DFT results

Au$_{2}$TcTl$_{5}$ (space group P2$_{1}$/m, monoclinic)
functional: r2SCAN
V/N: 25 A^3/atom

Fe$_{2}$GaGeIr$_{2}$Ti$_{2}$ (space group P$\bar{4}$m2, tetragonal)
functional: r2SCAN
V/N: 14 A^3/atom

F$_{7}$IrTe (space group P2$_{1}$, monoclinic)
functional: r2SCAN+rVV10
V/N: 14 A^3/atom

CaGa$_{2}$Te$_{6}$W (space group P1, triclinic)
functional: r2SCAN
V/N: 34 A^3/atom

Ni$_{2}$O$_{4}$Pd (space group Cmmm, orthorhombic)
functional: r2SCAN+U
V/N: 11 A^3/atom

AgCu2AsS4 (space group Pmn21, No. 31)
functional: r2SCAN+rVV10
V/N: 19 A^3/atom

ScZr3Fe3RuSn4 (space group Pm)
functional: r2SCAN
V/N: 19 A^3/atom

B$_{4}$WY (space group Cmmm, orthorhombic)
functional: r2SCAN
V/N: 11 A^3/atom

AcNiO$_{3}$ (space group Pm$\bar{3}$m, cubic)
functional: r2SCAN+U
V/N: 12 A^3/atom

manganese metasilicate (space group R$\bar{3}$, rhombohedral)
functional: r2SCAN+U
V/N: 10 A^3/atom
experiment: MnSiO3 (P-1): volume = 11.60 Å³/atom (diffraction)

iron chromite (space group I4$_{1}$/amd, tetragonal)
functional: r2SCAN+U+rVV10
V/N: 10 A^3/atom
experiment: FeCr2O4 (Fd-3m): volume = 10.50 Å³/atom (diffraction)

Al$_{2}$O$_{6}$Te (space group P$\bar{3}$1m, trigonal)
functional: HSE06
V/N: 9 A^3/atom

β-potassium silanide
functional: r2SCANh
V/N: 16 A^3/atom
experiment: volume = 16.26 Å³/atom (diffraction)

calcium pentafluoroaluminate (space group Cmcm, orthorhombic)
functional: r2SCAN
V/N: 13 A^3/atom
experiment: CaAlF5 (C2/c): volume = 13.09 Å³/atom (diffraction)

BeMoN$_{2}$ (space group R3m, rhombohedral)
functional: r2SCAN
V/N: 9 A^3/atom

Li$_{27}$Mg$_{6}$Mn$_{5}$N$_{22}$ (space group P1, triclinic)
functional: r2SCANh
V/N: 10 A^3/atom

BaSr2Mn4Hg2As4 (space group Cmmm)
functional: r2SCAN
V/N: 25 A^3/atom

molybdenum monosulfide (space group Cm, monoclinic)
functional: r2SCAN+rVV10
V/N: 17 A^3/atom

manganese titanate-I
functional: r2SCAN+U
V/N: 11 A^3/atom
experiment: volume = 10.89 Å³/atom (diffraction)

FeHMnO$_{3}$ (space group Pna2$_{1}$, orthorhombic)
functional: r2SCAN+U+rVV10
V/N: 10 A^3/atom

LaMnO$_{4}$Rh (space group Pnma, orthorhombic)
functional: r2SCAN+U
V/N: 12 A^3/atom

Zn2AlP5 (space group I-4)
functional: LAK
V/N: 20 A^3/atom

Sm2O3 (space group R-3c)
functional: r2SCANh
V/N: 16 A^3/atom
experiment: Sm2O3 (C2/m): volume = 14.97 Å³/atom (diffraction)

BiCu$_{2}$Pd (space group P3, trigonal)
functional: r2SCAN+rVV10
V/N: 17 A^3/atom